First-principles data

NbSiC₂ (P6₃mc, no. 186) by PET-OMat-S (machine-learned potential) -> Voigt–Reuss–Hill shear modulus 80.08 GPa, Young's modulus E in the Hill approximation 209.8 GPa, C11 321.0 GPa, C12 112.8 GPa, C13 109.6 GPa, C33 355.1 GPa
BaHgPbSe₃ (P6̄, no. 174), at 2 GPa by PBE+rVV10L -> average volume per atom 31.4 Å³ per atom
Mn₂ZrSnO₆ (R3, no. 146) by r²SCAN -> computed bandgap 1.96 eV
Au₂Ag₃Cu₃ (P4mm, no. 99) by GGA-PBEsol -> lattice parameter a 3.956 angstrom, c-axis length 7.555 angstrom, crystallographic density Dx 12.76 g/cm3, avg. NN distance rNN 2.659 angstrom
TiNbN₂ (P4/mmm, no. 123), -0.5% uniaxial strain along [001] by rev-vdW-DF2 -> average volume per atom 10.2 Å³ per atom
MoSnS4 (P-6m2) by rVV10 -> formation energy from the elements -0.49 eV per atom
In (C2/m, no. 12) by GGA-PBE -> computed bandgap 0.00 eV; vs experiment: In (I4/mmm): band gap 0 eV (a metal, no gap)
Pr3InN (Pm-3m) by RPBE -> DOS near EF (about ±0.2 eV) 4.031 states/eV per atom, electron spin polarization in an energy window around EF 89.16 %, max. atomic spin moment ms 2.573 μB
HfSSe, 2D slab, +0.8% biaxial strain in its plane by WC -> computed bandgap 0.78 eV
GeSiCSn (Pmn21), -2% uniaxial strain along [001] by GGA-PBEsol -> average volume per atom 18.0 Å³ per atom
La₃Mg (Pm3̄m, no. 221) by r2SCAN+D3(BJ) -> computed bandgap 0.00 eV
SnGe₆SeTe₆ (Cm, no. 8) by GGA-PBE -> average volume per atom 28.2 Å³ per atom
TaWSe4, sheet, +1.5% biaxial strain in its plane by r²SCAN -> DOS near EF (about ±0.2 eV) 0.448 states/eV per atom
GdTlO2 (Pnma) by PBE+U -> magnetic moment 0.00 μB per atom
La₂YLuO₆ (P3m1, no. 156), -0.75% biaxial strain in the (0001) plane by GGA-PBEsol -> computed minimum direct band gap 4.220 eV
GaS, 2D slab, -1.5% uniaxial strain in its plane, at right angles to a shortest lattice vector by GGA-PBE -> computed minimum direct band gap 3.034 eV
ordered Hf₀.₅Ti₀.₅S₂ (P3̄m1, no. 164) by HSE06 -> computed bandgap 0.88 eV
thiogallate-type CdAl₂S₄ by GGA-PBEsol -> lattice parameter a 5.524 angstrom, c-axis length 10.14 angstrom, crystallographic density Dx 3.160 g/cm3, avg. NN distance rNN 2.299 angstrom, smallest first-neighbour distance of sulfur 2.261 angstrom, longest S bond length in the first coordination shell 2.525 angstrom; vs experiment: a = 5.564, c = 10.32 Å (thiogallate), density 3.04 g/cm³ (tetragonal, experimental)
ordered Ge₂.₅Si₀.₅N₄ (R3̄m, no. 166), -2.4% biaxial strain in the (0001) plane by GGA-PBEsol -> average volume per atom 9.3 Å³ per atom
InGaTe2 (P-6m2) by optB88-vdW (remark: doubtful: the gap is so narrow that the bands may be crossed or inverted) -> computed bandgap 0.03 eV
Na₂NiO₂ (Immm, no. 71) by r²SCAN (remark: doubtful: it includes the strain energy of another functional's geometry) -> formation energy from the elements -1.41 eV per atom
Cd₂PI, 2D slab, on the lattice of Cd2AsI by rSCAN -> computed minimum direct band gap 0.868 eV
PtSn₄ (Ccce, no. 68) by LDA -> formation energy from the elements -0.32 eV per atom
IrNiSi4 (P4/mmm) by GGA-PBEsol -> min. optical phonon freq. at Γ (imag. as negative) 130.0 1/cm
Li2NbSbO6 (R3) by GGA-PBE -> computed minimum direct band gap 3.040 eV
ordered Mg₀.₇₅Zn₀.₂₅O (P4/mmm, no. 123), -3% uniaxial strain along [001] by LDA -> computed bandgap 3.04 eV
ordered Si₃.₅Ge₀.₅C₃ (R3m, no. 160), at 2 GPa by GFN1-xTB (tight binding) -> DOS near EF (about ±0.4 eV) 0.203 states/eV per atom
ordered Ga₀.₅Al₀.₅As (Pmn2₁, no. 31) by r²SCAN -> lattice parameter a 4.013 angstrom, b 8.028 angstrom, c-axis length 5.667 angstrom, crystallographic density Dx 4.485 g/cm3, avg. NN distance rNN 2.454 angstrom
WCrO₆ (Cmmm, no. 65) by r²SCAN -> formation energy from the elements -1.70 eV per atom
MnFe₂Co (Imm2, no. 44) by optB88-vdW -> magnetic moment 2.00 μB per atom
TiMoSeS (P3m1, no. 156), -1.5% uniaxial strain along [11-20] by LDA -> average volume per atom 14.8 Å³ per atom
ordered Zr₀.₂Ti₀.₈N (Immm, no. 71) by r2SCAN+rVV10 -> computed bandgap 0.00 eV